Calculated properties

Formula	Symmetry	Case	Functional	Remark	Volume [Å³ per atom]	experiment
CuGe2As3	Cc, #9	at a pressure of 1 GPa	DFT (PBEsol)	-	21.7	-
BaSrZr2O6	P4/mmm, #123	-	DFT (PBEsol)	-	14.4	-
MgHg2Pb2Te5	Imm2, #44	-	DFT (PBEsol)	-	38.6	-
ScTa5	P-62m, #189	at a pressure of 1 GPa	DFT (r2SCAN)	-	19.0	-
Zr3TaNb8	R3m, #160	+1% biaxial strain parallel to (10-10)	DFT (PBEsol)	-	19.3	-
CoGa2	P4/mmm, #123	-	DFT (PBEsol)	-	14.7	-
LiIn2S3I	Cm	-	DFT (PBEsol)	-	26.6	-
C4H6Cl10Si4	P-1, #2	at a pressure of 2 GPa	r2SCAN+D3(BJ)	-	16.4	C4H6Cl10Si4 (P-1) at ambient pressure: volume = 18.94 Å³/atom (293 K, diffraction)
Zr4PtIn2Ga	I4/mmm, #139	-	PET-MAD-S 1.6 (machine-learned potential)	-	20.2	-
MnRuSi4	P4/mmm, #123	-	DFT (PBEsol)	-	13.4	-
Cd2AuZn3	R-3m	+1% biaxial strain in the (0001) plane	DFT (r2SCAN)	-	17.3	-
SrAg3Al2	P6/mmm	+3% uniaxial strain along [0001]	DFT (r2SCAN)	-	20.9	-
Hg3Zn3S4Se2	P3m1, #156	uniaxial [11-20] strain of -1.5%	DFT (r2SCAN)	-	23.7	-
SnMoSe4	Cm, #8	-	r2SCAN+rVV10	-	23.4	-
Mg4Pd2GaAl	P-6	-	DFT (r2SCAN)	-	17.9	-
In5PAs4	Imm2	+2.25% biaxial strain in the (100) plane	GFN1-xTB (tight binding)	-	28.4	-
Hf6GeAs2	P-62m, #189	P-62m configuration, 42% heteroatomic pairs	DFT (PBEsol)	-	18.7	-
TaTiCo6	I4mm, #107	-	SevenNet-0 (machine-learned potential)	-	11.8	-
Pb4GeS5	I4, #79	-	DFT (r2SCAN)	-	25.7	-
ScAgO2	P6_3/mmc, #194	-	DFT (PBEsol)	-	13.6	-
PtGe2O4	P2_1/c, #14	-	DFT-LDA	-	11.6	-
Pt2Cu3Ga2	R3m, #160	-	DFT (PBEsol)	-	13.6	-
Eu2Zn2GeSn	P-6m2, #187	-	DFT (r2SCAN)	doubtful: it relaxed to a cell whose proportions differ from the given one's by over 8%	24.6	-
Ti10B5CSi4	Pm, #6	uniaxial [100] strain of +1%	r2SCAN+D3(BJ)	-	13.1	-